First-principles data

Within r2SCAN meta-GGA, Y2Au2ZnHg2 in P-1 is found to have a V/N of 21.6 Å3/atom. double perovskite Sr2AlNbO6 was studied in HISS, where its V/N equals 11.6 Å3/atom. MgAg2SiTe4 in I-42m, #121 (uniaxial [110] strain of -0.5%) was studied in GGA-PBEsol, where its V/N equals 30.4 Å3/atom. Mg3Pd4Ga2 in P-3m1 was studied in MACE-MPA-0 (machine-learned potential), where its V/N equals 15.9 Å3/atom. ZnSnGePAs in P1, #1 (biaxial ε∥ = -2%, (001) plane) was studied in r2SCAN meta-GGA, where its V/N equals 21.3 Å3/atom. Within MACE-MPA-0 (machine-learned potential), FeRhPt in P4/nmm is found to have a V/N of 14.2 Å3/atom. In6GaAs6Sb in R3m was studied in r2SCAN meta-GGA, where its V/N equals 28.6 Å3/atom. RuIrCu2Al2 in Fmm2 was studied in r²SCAN+SOC, where its V/N equals 13.5 Å3/atom. Within HSE06 hybrid DFT, PuIr3B2 in P6/mmm, #191 is found to have a V/N of 13.3 Å3/atom. Within CHGNet 0.3.0 (machine-learned potential), hexagonal VSi2 (biaxial ε∥ = -0.5%, (11-20) plane) is found to have a V/N of 12.7 Å3/atom. Measurements on unstrained VSi2 (P6422) find a volume of 12.82 Å³/atom (diffraction). cubic CaSiO3 perovskite in Pm-3m (-0.75% biaxial strain in the (001) plane) was studied in r²SCANh, where its V/N equals 9.0 Å3/atom. In the lab, unstrained CaSiO3 (P-1) shows a volume of 12.18 Å³/atom (diffraction). Within HSEsol, LuVPO in Pmma, #51 is found to have a V/N of 16.7 Å3/atom.